r2SCAN+rVV10 run on ordered HgI₁.₅Br₀.₅ [Cm] finished: V/N = 37.4 Å³/atom
DFT-r2SCAN run on KCuZrS₃ [Cmcm] finished: V/N = 21.6 Å³/atom
DFT-r2SCAN run on CuSe2 [Pa-3] finished: V/N = 19.2 Å³/atom; vs lab value: CuSe2 (Pnnm): volume = 20.40 Å³/atom (diffraction)
DFT-r2SCAN run on GeOCl₂ [Cmc2₁] finished: V/N = 28.7 Å³/atom
DFT-r2SCAN run on FeRuP₈ [C2] finished: V/N = 14.8 Å³/atom
DFT-r2SCAN run on Rb₄UO₅ [I4] finished: V/N = 20.9 Å³/atom
DFT-r2SCAN run on VFeSb [F-43m] finished: V/N = 16.8 Å³/atom
DFT-r2SCAN run on Cs₂SrTa₂O₇ [R-3m] finished: V/N = 24.8 Å³/atom
DFT-HSE06 run on Zn₂ScSbO₆ [R3] finished: V/N = 11.1 Å³/atom
r2SCAN+rVV10 run on PrAgCl₄ [P3] finished: V/N = 22.8 Å³/atom
DFT-r2SCAN run on Li5AuO4 [C2/m] finished: V/N = 10.1 Å³/atom
r2SCAN+rVV10 run on half-Heusler CePdBi finished: V/N = 26.5 Å³/atom
DFT-r2SCAN run on Na₂Au₃Sn [R-3m] finished: V/N = 21.4 Å³/atom
DFT-r2SCAN run on ScTiMo₂C₄ [P-3m1] finished: V/N = 10.6 Å³/atom
r2SCAN+rVV10 run on K2Sc2Se3S [R3m] finished: V/N = 24.9 Å³/atom
r2SCAN+rVV10 run on Hg₂BOF₃ [Cm] finished: V/N = 15.2 Å³/atom
DFT-r2SCAN run on Zr₂NiP₂ [P6₃/mmc] finished: V/N = 16.1 Å³/atom
DFT-HSE06 run on ordered Cd₀.₅Zn₀.₅O [I-42d] finished: V/N = 13.9 Å³/atom
DFT (LDA) run on KAlF4 [P-62m] finished: V/N = 12.8 Å³/atom; vs lab value: KAlF4 (P4/mbm): volume = 13.05 Å³/atom (diffraction)
r2SCAN+rVV10 run on vacancy-ordered double perovskite Rb2PdBr6 [Fm-3m] finished: V/N = 30.4 Å³/atom; vs lab value: volume = 27.94 Å³/atom (diffraction)
r2SCAN+rVV10 run on AgGaTeSe [I2₁2₁2₁] finished: V/N = 27.2 Å³/atom
DFT-r2SCAN run on Cr₂N [P-31m] finished: V/N = 10.4 Å³/atom; vs lab value: volume = 9.97 Å³/atom (diffraction)
r2SCAN+rVV10 run on K₄Po₃ [R-3m] finished: V/N = 45.7 Å³/atom
DFT-PBEsol run on BaCo₂Ta₈Se₈ [P4₂/m] finished: V/N = 32.6 Å³/atom